| Formula | Space group | System | experiment | Method | Volume [Å³ per atom] |
|---|---|---|---|---|---|
| TiSn2S6 | P-3m1 | (0001) plane strained biaxially by -1.6% | - | PBE+D3(BJ) | 21 |
| W2CoB2 | Immm | -0.5% uniaxial strain along [100] | unstrained W2CoB2 (Immm): volume = 10.26 Å³/atom (diffraction) | PET-OMAD-S (machine-learned potential) | 10 |
| Ge2InGaTe5 | P3m1 | (0001) plane strained biaxially by +0.75% | - | rev-vdW-DF2 | 28 |
| rock-salt HfN | Fm-3m | - | volume = 11.53 Å³/atom (diffraction) | RPBE | 12 |